[DFT-PBE] sodium tetrathioarsenate (Na3AsS4) in P-421c, -1.2% biaxial strain in the (100) plane: volume = 22.3 Å³/atom
[DFT-PBE] BaPbHf2O6 in I4mm: volume = 14.6 Å³/atom
[DFT-PBE] CoNiSi4 in P4/mmm, +0.5% biaxial strain in the (001) plane: density of states within about 0.2 eV of the Fermi level = 0.201 states/eV per atom, energy relative to the unstrained cell = 0.302 meV/atom, mean in-plane stress, positive in tension = 0.960 GPa
[SevenNet-0 (machine-learned potential)] alpha-trisilicon tetranitride: volume = 10.7 Å³/atom [experiment: volume = 10.49 Å³/atom (diffraction)]
[DFT (LDA)] cubic PbTiO3 in Pm-3m, at 8 GPa: hole mass (harmonic mean over directions) = 0.404 m_e
[DFT-PBEsol] MgInAlO4 in R3m, at 4 GPa: lattice constant a = 3.257 Å, lattice constant c = 24.96 Å, density = 5.000 g/cm³, mean distance to the nearest neighbour = 1.929 Å, shortest distance from O to its first shell of neighbours = 1.848 Å, longest distance from O to its first shell of neighbours = 2.159 Å
[DFT (LDA)] body-centered cubic nickel (remark: doubtful: the cell is unstable against strain in DFT): elastic constant C11 = 203.0 GPa, elastic constant C12 = 249.9 GPa, elastic constant C44 = 175.8 GPa
[DFT-r2SCAN] dibismuth tritelluride (Bi2Te3), nanosheet: electron affinity = 4.39 eV
[PET-OMat-S (machine-learned potential)] TiVO4 in P21/c, -0.8% uniaxial strain along [100]: volume = 10.5 Å³/atom
[BLYP] CuInNF in P3m1 (remark: without LO-TO splitting): highest zone-center phonon = 504 cm-1
[HSE06@PBE] HfZr2O6 in C2, -3% uniaxial strain along [001]: calculated band gap = 6.07 eV
[DFT-PBEsol] L12 Ni3Fe: volume = 10.6 Å³/atom [experiment: volume = 11.14 Å³/atom (diffraction)]
[PBE+D3(BJ)] CdAl2SiO6 in P-3m1: volume = 10.9 Å³/atom
[PET-OMat-S (machine-learned potential)] ScInGaN3 in C2/m: lowest optical phonon at the zone centre (negative if imaginary) = -132.6 cm⁻¹
[DFT-PBEsol] ilmenite-type SnTiO3 in R-3: lowest optical phonon at the zone centre (negative if imaginary) = 86.99 cm⁻¹
[DFT-PBEsol] zirconium disulphide (ZrS2), nanosheet, +2.4% uniaxial strain in its plane, at right angles to a shortest lattice vector (remark: without LO-TO splitting): highest zone-center phonon = 335 cm-1
[MS2] Si4C3Ge in Pmm2, at 4 GPa: density of states within about 0.2 eV of the Fermi level = 0.111 states/eV per atom
[DFT-PBEsol] HfSnSe2Te2, nanosheet, +2.4% biaxial strain in its plane: calculated band gap = 0.00 eV
[DFT-r2SCAN] cubic ReO3 in Pm-3m, started as Im-3: formation energy = -1.77 eV/atom [experiment: formation enthalpy = -605 kJ/mol]
[DFT (LDA)] rutile tin(IV) oxide in P42/mnm: volume = 11.7 Å³/atom [experiment: volume = 11.91 Å³/atom (diffraction)]
[DFT-PBE] Ni2AuSn in Fm-3m: density of states within about 0.2 eV of the Fermi level = 0.558 states/eV per atom, mean Fermi velocity = 6.361 10⁵ m/s
[GFN1-xTB (tight binding)] ordered AlP0.25As0.5Sb0.25 in Pmm2, -0.5% uniaxial strain along [001]: volume = 22.3 Å³/atom
[DFT-PBE] Ag5CuSn2 in Pmm2, +4.5% shear strain between [010] and [100]: density of states within about 0.2 eV of the Fermi level = 0.290 states/eV per atom, energy relative to the unstrained cell = 3.145 meV/atom, shear stress = 1.213 GPa
[DFT (LDA)] tungstia (WO3) in P4/nmm: volume = 13.6 Å³/atom [experiment: volume = 13.83 Å³/atom (diffraction)]